Calculated properties

In the lab, Na (Im-3m) shows a volume of 39.49 Å³/atom (293 K, diffraction). With rev-vdW-DF2, we obtain for body-centered cubic elemental sodium a volume of 36.9 Å³ per atom.
Calculations on HfSi3C4 (P3m1) with SevenNet-0 (machine-learned potential) yield a volume of 11.7 Å³ per atom.
Calculations on LaAlSi (I41md) with PET-OMat-S (machine-learned potential) yield a volume of 22.9 Å³ per atom.
Calculations on Si2GeSn (P3m1) (at 2 GPa) with GFN1-xTB (tight binding) yield a volume of 24.3 Å³ per atom.
With CHGNet 0.3.0+D3(BJ) (machine-learned potential), we obtain for Cd2AsCl (R3m) ((0001) in-plane biaxial strain of -1.2%) (remark: doubtful: it relaxed to a cell whose proportions differ from the given one's by over 8%) a volume of 27.8 Å³ per atom.
When KInSe2 (C2/c) is measured, the volume is 31.17 Å³/atom (diffraction). Calculations on KInSe2 (I-42d) with PET-OMat-S+D3(BJ) (machine-learned potential) yield a volume of 31.8 Å³ per atom.
Calculations on Hg3SeTe2 (P3m1) with PBE+D3(BJ) yield a volume of 33.3 Å³ per atom.
With PBE+U, we obtain for EuPt2Bi2 (P4/nmm) a volume of 26.3 Å³ per atom.
With DFT (PBEsol), we obtain for TlAsO4 (thallic arsenate) (I-4) a volume of 18.0 Å³ per atom.
With revPBE, we obtain for SnSi3O8 (P2/m) a volume of 9.3 Å³ per atom.
With AM05, we obtain for SnGeO4 (Cmmm) (uniaxially strained by +1.5% along [100]) a volume of 11.2 Å³ per atom.
With DFT (PBEsol), we obtain for CdZn3Te4 (P-4m2) a volume of 29.4 Å³ per atom.
With SevenNet-l3i5 (machine-learned potential), we obtain for In2Ga2As3Sb (R3m) a volume of 28.3 Å³ per atom.
Calculations on MoCo2 (Fd-3m) with SevenNet-0 (machine-learned potential) yield a volume of 12.2 Å³ per atom.
Calculations on Tl2FeCrF7 (Imma) with PBE+U yield a volume of 16.6 Å³ per atom.
With PET-MAD-S 1.6 (machine-learned potential), we obtain for Cu2InAlO4 (C2/m) a volume of 11.7 Å³ per atom.
When unstrained Ba3Al2Si2 (Immm) is measured, the volume is 29.86 Å³/atom (diffraction). Calculations on Ba3Al2Si2 (Immm) ((001) in-plane biaxial strain of -1%) with DFT (r2SCAN) yield a volume of 31.1 Å³ per atom.
Calculations on CuBiPCl (P3m1) with DFT (LDA) yield a volume of 24.6 Å³ per atom.
When unstrained VSn2 (Fddd) is measured, the volume is 20.24 Å³/atom (diffraction). Calculations on VSn2 (P6422) (uniaxially strained by +3.6% along [0001]) with DFT (PBEsol) yield a volume of 19.4 Å³ per atom.
With DFT (PBEsol), we obtain for W2MoSi6 (C2/m) ((001) in-plane biaxial strain of -0.5%) a volume of 13.3 Å³ per atom.
Calculations on Ge2Sc2Te5 (P-3m1) ((0001) in-plane biaxial strain of +1%) with DFT (LDA) yield a volume of 26.9 Å³ per atom.
With GFN1-xTB (tight binding), we obtain for Ge4SiC3 (P3m1) (under 1.5 GPa pressure) a volume of 14.7 Å³ per atom.
With PET-MAD-S 1.6 (machine-learned potential), we obtain for KBa6Sc (P-6m2) a volume of 55.6 Å³ per atom.
Calculations on Zn2PCl (P3m1) (-1.2% biaxial strain in the (0001) plane) with MACE-MPA-0+D3(BJ) (machine-learned potential) yield a volume of 21.9 Å³ per atom.